Simulation summary

Task: estimate the r²SCAN+rVV10 result for orthorhombic potassium tetrabromoindate (Pnna).
Answer: ρ 3.80 g/cm^3, decomposition energy (negative if stable) -3 meV per atom and cohesive energy per atom 2.92 eV atom⁻¹

Task: estimate the r2SCAN result for hexagonal ScCuSn (P63mc).
Answer: E_form -0.59 eV atom⁻¹

Task: estimate the r2SCAN result for tetradymite-type Sb2Te2S.
Answer: net magnetization 0.00 Bohr magnetons per atom

Q: What does r²SCAN+rVV10 give for alpha-ThSi2-type lanthanum digermanide?
A: The net magnetization is 0.00 Bohr magnetons per atom.

Task: estimate the r2SCAN result for CsCl-type LuHg (Pm-3m).
Answer: ρ 13.17 g/cm^3, decomposition energy (negative if stable) -93 meV per atom, cohesive energy per atom 2.91 eV atom⁻¹ and N(EF) 0.52 per eV per atom

Task: estimate the r2SCAN result for tetragonal zinc tetracyanonickelate(II) (P4/nmm).
Answer: static relative permittivity 3.8

Q: What does r²SCAN, of the electrons alone, at long wavelengths give for Sr3Sc2O5Cl2 (I4/mmm)?
A: The refraction index is 1.908 and the optical anisotropy Δn is 0.038.

Task: estimate the HSE06 result for monoclinic LiOH·H2O (C2/m).
Answer: theoretical VBM–CBM gap 6.77 eV

Q: What does r2SCAN give for monoclinic AgAsS2 (Cc)?
A: The volume per atom is 21.4 Å³ per atom.
Measurements on AgAsS2 (R-3) find a volume of 21.44 Å³/atom (diffraction).

Q: What does r2SCAN give for rhombohedral Li4Pb2Si3O12 (R-3c)?
A: The E_form is -2.15 eV atom⁻¹.

Q: What does PBEsol give for KCuP (P-6m2)?
A: The 300 K nanowire resistivity for a square cross section 8 nm on a side is 28.8 μΩ·cm.

Task: estimate the r2SCAN result for monoclinic CsRb2LuF6 (Pc).
Answer: ρ 4.65 g/cm^3, decomposition energy (negative if stable) 4 meV per atom and cohesive energy per atom 4.73 eV atom⁻¹

Task: estimate the r²SCAN+rVV10 result for rhombohedral Hf2GeTe2 (R-3m).
Answer: E_form -0.87 eV atom⁻¹

Task: estimate the Boltzmann equation in PBEsol result for tetragonal Sm2O2Te (I4/mmm) (temperature: 300).
Answer: directionally averaged lattice thermal conductivity κl at 300 K from the phonon BTE with PBEsol force constants 6.12 W/mK, PBEsol Boltzmann-transport lattice thermal conductivity κl along the lowest-κ direction at 300 K 2.65 W/mK, ratio of highest to lowest directional lattice thermal conductivity at 300 K from the Boltzmann transport equation with PBEsol 2.96, phonon ⟨Γ/ω⟩ at 300 K (PBEsol, BTE) 1.5 % and relative contribution of phonon coherences to the lattice thermal conductivity at 300 K (BTE, PBEsol) 2 %